Calculated properties

Compound; Symmetry; Case; Method; Remark; Result; experimental value
Bi₂ClO₄Y; P4/mmm; -; r2SCAN+rVV10; -; volume 16.4 Å³ per atom; volume = 16.46 Å³/atom (diffraction)
zirconium trisulphide; P2₁/m; -; r2SCAN+rVV10; -; net magnetic moment 0.00 μB per atom; -
AlNaS₂; P6₃mc; phosphorus replacing sulfur (P_S); r2SCAN+rVV10, against HSE06's band edges; -; "defect's donor level, below the conduction-band bottom 1.55 eV; dopant's acceptor level above the valence-band top 0.84 eV; defect's deepest level, from the nearer band edge 0.71 eV"; -
niobium-doped WS₂ containing 40 mol% MoS₂, with a dopant concentration of 10^20.55 cm⁻³, after growth in 10^−2 bar of hydrogen at 1100 °C and anion share 0.85 followed by annealing at 500 °C; -; -; VASP (PBEsol with hybrid band edges); hydrogen from H2 or its compound with the anion, whichever gives it the lower chemical potential; "log10 of the holes per cm³ 20.55; log10 of the solubility per cm³ 20.53; supersaturation 0.0126 eV"; -